[SevenNet-0+D3(BJ) (machine-learned potential)] monoclinic NaH₄PO₅ (space group #11): volume = 9.5 Å³/atom
[optB88-vdW] tetragonal ordered BaTe₀.₅S₀.₅ (space group #123): volume = 38.6 Å³/atom
[PET-MAD-S 1.6 (machine-learned potential)] tetragonal TiCu (space group #123) (remark: doubtful: it relaxed to a cell whose proportions differ from the given one's by over 8%): volume = 14.0 Å³/atom [expt.: volume = 14.08 Å³/atom (diffraction)]
[PET-OMAD-S (machine-learned potential)] Mo3GeSi5 (space group Cm): volume = 13.5 Å³/atom
[PET-OMAD-S (machine-learned potential)] orthorhombic ordered Zr₀.₅Ti₀.₅VSi₄ (space group #21): volume = 13.8 Å³/atom
[PET-OMat-S (machine-learned potential)] rhombohedral Au₃Y₃Se₄S₂ (space group #146): volume = 26.7 Å³/atom
[MACE-MPA-0 (machine-learned potential)] monoclinic SnGeSi₄O₁₂ (space group #5): volume = 14.3 Å³/atom
[DFT-LDA] triclinic ordered BiSbSe₀.₂₅S₀.₂₅Te₂.₅ (space group #1): volume = 30.6 Å³/atom
[SevenNet-0 (machine-learned potential)] ZnCdTi2O6 (space group R3): volume = 11.4 Å³/atom
[DFT (PBEsol)] orthorhombic Y₃In₃GaAlN₈ (space group #21): volume = 12.5 Å³/atom
[DFT (PBEsol)] tetragonal ordered Al₀.₅Ga₀.₅Sb (space group #115): volume = 29.0 Å³/atom
[PW91] monoclinic K₄Na₄AsPCl₂ (space group #6): volume = 30.2 Å³/atom
[SevenNet-l3i5 (machine-learned potential)] orthorhombic La₂OSeS (space group #31): volume = 24.4 Å³/atom
[DFT (PBEsol)] FeCoNi (space group Imm2): volume = 10.7 Å³/atom
[SevenNet-l3i5 (machine-learned potential)] TiNbCu2 (space group P2/m): volume = 14.7 Å³/atom
[WC] monoclinic ordered Sc₀.₅Al₀.₂₅Ga₀.₂₅N (space group #8): volume = 10.2 Å³/atom
[PET-OMat-S (machine-learned potential)] monoclinic Li₆VPO₈ (space group #6): volume = 10.4 Å³/atom
[r2SCAN meta-GGA] monoclinic SnGe₂CSi₈ (space group #5): volume = 19.5 Å³/atom
[DFT (PBE)] monoclinic ordered Sn₀.₂₅Ge₀.₅Si₀.₂₅ (space group #8): volume = 25.8 Å³/atom
[MACE-MPA-0 (machine-learned potential)] monoclinic RuCoNi₂ (space group #8): volume = 11.9 Å³/atom
[DFT-LDA] monoclinic ordered Sb₂Se₀.₅Te₂.₅ (space group #12): volume = 30.7 Å³/atom
[r²SCAN+D3(BJ)-ATM] cubic K₂NaAlF₆ (space group #225): volume = 13.1 Å³/atom [expt.: volume = 13.36 Å³/atom (diffraction)]
[PET-MAD-S 1.6+D3(BJ) (machine-learned potential)] monoclinic SrCa₂F₆ (space group #12): volume = 14.2 Å³/atom
[PET-MAD-S 1.6 (machine-learned potential)] orthorhombic TiTaSi₄ (space group #22): volume = 14.1 Å³/atom